First-principles data

Q: What does PBEsol give for MnZn₂CoSe₄ (space group P4̄2m, No. 111) (uniaxial strain ∥ [001]: +1.5%, transverse dimensions constant) (remark: doubtful; without LO-TO splitting)?
A: The ω_max(Γ) is 270 cm⁻¹.

Q: What does SOGGA give for CaMgZn₂Al (space group I4̄m2, No. 119) (+0.75% (001) biaxial strain) (remark: without LO-TO splitting)?
A: The ω_max(Γ) is 277 cm⁻¹.

Q: What does MEAM (force field) give for L12 TiCo₃ (space group Pm3̄m, No. 221) (-1.5% (001) biaxial strain) (remark: without LO-TO splitting)?
A: The ω_max(Γ) is 286 cm⁻¹.

Q: What does HSE06 give for TiCu₂Sb (space group P4/mmm, No. 123) (remark: without LO-TO splitting)?
A: The ω_max(Γ) is 293 cm⁻¹.

Q: What does r2SCAN give for Ir₃Pb₂Al (space group P4/mmm, No. 123) (remark: without LO-TO splitting)?
A: The ω_max(Γ) is 328 cm⁻¹.

Q: What does HSE12 give for Ti₂Sn (space group P6₃/mmc, No. 194) (+1.5% (0001) biaxial strain) (remark: without LO-TO splitting)?
A: The ω_max(Γ) is 304 cm⁻¹.

Q: What does HSE06 give for Ba₂HfSe₄ (space group I4/mmm, No. 139) (+1.5% (001) biaxial strain) (remark: without LO-TO splitting)?
A: The ω_max(Γ) is 211 cm⁻¹.

Q: What does vdW-DF2 give for TaPd₂Ni (space group P4/mmm, No. 123) (-1.2% (001) biaxial strain) (remark: without LO-TO splitting)?
A: The ω_max(Γ) is 202 cm⁻¹.

Q: What does MACE-MPA-0 (machine-learned potential) give for CsKTe (space group P42/mmc) (remark: without LO-TO splitting)?
A: The ω_max(Γ) is 99 cm⁻¹.

Q: What does PBEsol give for CuIn₄ (space group Pm3̄m, No. 221) (remark: without LO-TO splitting)?
A: The ω_max(Γ) is 249 cm⁻¹.

Task: estimate the PET-OMat-S (machine-learned potential) result for Ta₂VCrCo₂ (space group C2/m, No. 12) (remark: without LO-TO splitting).
Answer: ω_max(Γ) 327 cm⁻¹

Task: estimate the rVV10 result for HOF (space group P212121) (at 3 GPa) (remark: without LO-TO splitting).
Answer: ω_max(Γ) 3224 cm⁻¹

Task: estimate the SevenNet-0 (machine-learned potential) result for Sr₂CaMg₃ (space group P4/mmm, No. 123) (remark: without LO-TO splitting).
Answer: ω_max(Γ) 159 cm⁻¹

Q: What does optB88-vdW give for 1T-SiTe₂ (uniaxially strained by -1% along [112̄0]) (remark: without LO-TO splitting)?
A: The ω_max(Γ) is 289 cm⁻¹.

Q: What does vdW-DF2 give for InGa3P2As2 (space group P3m1) (at 1 GPa) (remark: without LO-TO splitting)?
A: The ω_max(Γ) is 329 cm⁻¹.

Q: What does PBEsol give for Ta₂Ru₂RhCo₃ (space group C2/m, No. 12) (remark: without LO-TO splitting)?
A: The ω_max(Γ) is 289 cm⁻¹.

Task: estimate the HSE12s result for IrPdCuGa (space group F-43m) (at 10 GPa) (remark: without LO-TO splitting).
Answer: ω_max(Γ) 237 cm⁻¹

Task: estimate the PBEsol result for CsLiNiF₆ (space group P312, No. 149) (at the lattice parameters of CsLiPdF₆) (remark: without LO-TO splitting).
Answer: ω_max(Γ) 627 cm⁻¹

Q: What does vdW-DF-cx give for PtS₂Cl₂ (space group C2/m, No. 12) (uniaxially strained by +1.6% along [010]) (remark: without LO-TO splitting)?
A: The ω_max(Γ) is 438 cm⁻¹.

Q: What does PET-OMAD-S (machine-learned potential) give for SrMgZn2Ge2 (space group P-3m1) (remark: without LO-TO splitting)?
A: The ω_max(Γ) is 228 cm⁻¹.

Task: estimate the PBEsol result for MgPd₅ (space group Cmmm, No. 65) (remark: without LO-TO splitting).
Answer: ω_max(Γ) 272 cm⁻¹

Task: estimate the HISS result for LaAlGe (space group P-6m2) (remark: without LO-TO splitting).
Answer: ω_max(Γ) 368 cm⁻¹
Experimentally, LaAlGe (body-centred tetragonal, I41md) has a highest zone-centre phonon of 353 cm⁻¹ (single crystal, 300 K, polarised Raman).

Task: estimate the r2SCAN result for Ta₂C (space group P3̄1m, No. 162) (remark: without LO-TO splitting).
Answer: ω_max(Γ) 682 cm⁻¹

Task: estimate the HSE12 result for CsNbO₃ (space group R3m, No. 160) (remark: without LO-TO splitting).
Answer: ω_max(Γ) 727 cm⁻¹